{"formula": "ScYN2", "sg": "P4/mmm", "case": "using the ScInN2 cell parameters", "xc": "DFT (PBEsol)", "remark": "doubtful", "electronic density of states near the Fermi level (within about 0.2 eV) [states/eV per atom]": 0.032}
{"formula": "Pb2BiTaO6", "sg": "P4/mmm", "xc": "DFT (PBEsol)", "electronic density of states near the Fermi level (within about 0.2 eV) [states/eV per atom]": 0.165}
{"formula": "Ti3Bi", "sg": "P63/mmc", "case": "(0001) biaxial strain, ε = +1%", "xc": "DFT (PBE)", "electronic density of states near the Fermi level (within about 0.2 eV) [states/eV per atom]": 1.606, "strain energy E_s [meV/atom]": 1.872, "mean biaxial stress (tension positive) [GPa]": 1.636}
{"formula": "HfNbC2", "sg": "P4/mmm", "case": "on the lattice of TaNbC2", "xc": "DFT (PBEsol)", "electronic density of states near the Fermi level (within about 0.2 eV) [states/eV per atom]": 0.289, "⟨v_F⟩ [10⁵ m/s]": 7.148}
{"formula": "CuGe2SnTe5", "sg": "P3m1", "xc": "DFT (PBE)", "electronic density of states near the Fermi level (within about 0.2 eV) [states/eV per atom]": 0.606}
{"formula": "NiPt", "sg": "P2", "xc": "DFT (PBEsol)", "electronic density of states near the Fermi level (within about 0.2 eV) [states/eV per atom]": 1.608, "DOS spin polarization near E_F [%]": -60.05, "maximum local spin moment [Bohr magnetons]": 0.826, "measured": "Ni0.5Pt0.5 (alloy, Fm-3m): ordered moment 0.28 μB (for Ni, magnetic diffuse neutron scattering)"}
{"formula": "CeHf3Si4", "sg": "Pm", "case": "+0.5% uniaxial strain along [100]", "xc": "DFT (PBEsol)", "remark": "doubtful", "electronic density of states near the Fermi level (within about 0.2 eV) [states/eV per atom]": 0.664}
{"formula": "CoPtSi2", "sg": "P4mm", "xc": "DFT (PBEsol)", "remark": "doubtful", "electronic density of states near the Fermi level (within about 0.2 eV) [states/eV per atom]": 0.491}
{"formula": "In6SbBi", "sg": "P-6m2", "xc": "DFT (PBEsol)", "remark": "doubtful", "electronic density of states near the Fermi level (within about 0.2 eV) [states/eV per atom]": 0.558}
{"formula": "WZrSe2Te2", "sg": "P3m1", "case": "on the lattice of WMoSe2Te2", "xc": "rVV10", "electronic density of states near the Fermi level (within about 0.2 eV) [states/eV per atom]": 0.507}
{"formula": "ordered Hf0.8Zr0.2N", "sg": "Immm", "case": "(001) biaxial strain, ε = +0.5%", "xc": "DFT (PBEsol)", "electronic density of states near the Fermi level (within about 0.2 eV) [states/eV per atom]": 0.285, "strain energy E_s [meV/atom]": 0.865, "mean biaxial stress (tension positive) [GPa]": 2.615}
{"formula": "In2Ga2SeTe3", "sg": "Pmm2", "case": "P = 4.5 GPa", "xc": "PBE+D3", "electronic density of states near the Fermi level (within about 0.2 eV) [states/eV per atom]": 0.376}
{"formula": "ilmenite (TiFeO3)", "case": "(0001) biaxial strain, ε = +1%", "xc": "DFT (PBE)", "electronic density of states near the Fermi level (within about 0.2 eV) [states/eV per atom]": 0.424, "DOS spin polarization near E_F [%]": -100, "maximum local spin moment [Bohr magnetons]": 3.533, "strain energy E_s [meV/atom]": 1.870, "mean biaxial stress (tension positive) [GPa]": 3.322, "measured": "unstrained TiFeO3 (ilmenite, R-3): ordered moment 4 μB (for Fe)"}
{"formula": "ordered Zr0.5Ti0.5Si2", "sg": "Amm2", "xc": "LAK", "electronic density of states near the Fermi level (within about 0.2 eV) [states/eV per atom]": 0.205}
{"formula": "NiCu3", "sg": "Cmmm", "case": "(100) biaxial strain, ε = +1.2%", "xc": "DFT (r2SCAN)", "electronic density of states near the Fermi level (within about 0.2 eV) [states/eV per atom]": 0.466, "⟨v_F⟩ [10⁵ m/s]": 5.349}
{"formula": "MoPtS4", "sg": "P2/m", "xc": "DFT (LDA)", "electronic density of states near the Fermi level (within about 0.2 eV) [states/eV per atom]": 0.563}